How well do first-principles methods describe Cs2Ti(IO3)6 (R-3)?

Volume
- calculated, DFT-r2SCAN: 17.17 Å³/atom
- lab: 16.96 Å³/atom (296 K, diffraction)